formula & space group & case & theory & remark & result & experiment \\
\hline
SrIn2Se4 & Fddd, No. 70 & Sr antisite on the In site (Sr(In)), lattice site 32h, frac. coords 0.09 0.0 0.95, in the growth limit where the defect forms most readily & r2SCAN+rVV10 with HSE06 band edges & further charges may be stable & formation energy with the Fermi level at midgap 1.35 eV & - \\
thallium bismuth ditelluride & R-3m, No. 166 & Bi-site vacancy (V(Bi)), at the defect's most favorable μ limit & r2SCAN+rVV10 with HSE06 band edges & further charges may be stable & formation energy with the Fermi level at midgap 0.51 eV & - \\
monoclinic ZrO2 & P21/c & Hf on Zr's site next to Ta on Zr's site & PBE0 & - & pairing energy for (Hf(Zr)–Ta(Zr)) (q = +1) from Hf(Zr) (q = 0) + Ta(Zr) (q = +1) (> 0 is attractive) 0.01 eV; pairing energy for (Hf(Zr)–Ta(Zr)) (q = 0) from Hf(Zr) (q = 0) + Ta(Zr) (q = 0) (> 0 is attractive) 0.00 eV & - \\
Ba3As4 & Fdd2, No. 43 & (010) face, BaAs termination above BaAs2, from the bulk band edges & r2SCAN+rVV10 & - & ionization potential (IP) 3.25 eV & - \\
trizinc diarsenate & P21/c, No. 14 & native Zn interstitial (Zn(i)), at the defect's most favorable μ limit & r2SCAN with HSE06 band edges & - & formation energy with the Fermi level at midgap 1.05 eV & - \\
gamma-InSe & R3m & (0001) surface, ending in Se over In, from the bulk band edges & r2SCAN+rVV10 & - & electron affinity χ 4.70 eV & InSe (layered, R3m): electron affinity 4.45 eV (few layers) \\
rock-salt SrSe & Fm-3m & Li on Sr's site & r2SCAN+rVV10 with HSE06 band edges & further charges may be stable & free-to-bound emission linewidth at 300 K (electron capture in charge state 0) 0.36 eV & - \\
Ba3InCl3F6 & P63/m & (10-10) surface, ending in Cl over Ba and 2 F, from the bulk band edges & hybrid DFT (HSE06) & - & ionization potential (IP) 7.47 eV & - \\
AgCu2NbSe4 & P-42m, No. 111 & Mg substituting for Cu (Mg(Cu)) & hybrid DFT (HSE06) & - & (0/+1) charge transition level above the VBM 1.38 eV; donor ionization energy (0/+1) 0.64 eV & - \\
CaCuIn2 & Cmcm, No. 63 & neutral Cu-site vacancy (V(Cu)), at the Cu-rich extreme & DFT (r2SCAN) & - & unrelaxed defect formation energy 0.67 eV; change in net magnetic moment 0.0 μB & - \\
Hf2CuAu & P4mm, No. 99 & (100) face, half a plane of HfCu termination above HfAu & DFT (r2SCAN) & - & E_vac − EF 3.50 eV & - \\
CuAu3Te2 & R-3m, No. 166 & (0001) face, half a plane of Cu termination above Te & r2SCAN+rVV10 & - & surface energy γ 0.46 J m-2 & - \\
CuPSe & Pnma & (010) surface, ending in CuPSe over CuPSe & DFT (r2SCAN) & - & direction-averaged surface stress (tensile positive) 0.8 N/m & - \\
CaPdSi & P21/c, No. 14 & isolated Cu impurity & DFT (r2SCAN) & it replaces Pd; with a chemical potential of -1.19 eV for the replaced atom & solution energy referenced to the solute's elemental chemical potential 0.15 eV & - \\
Ti5Se8 & C2/m & - & DFT (r2SCAN) & - & total magnetic moment per atom 0.00 μB/atom & - \\
Sr4RuO6 & R-3c, No. 167 & - & DFT (r2SCAN) & - & Ru–O nearest-neighbor distance 2.04 angstrom; Sr–O nearest-neighbor distance 2.45 angstrom & - \\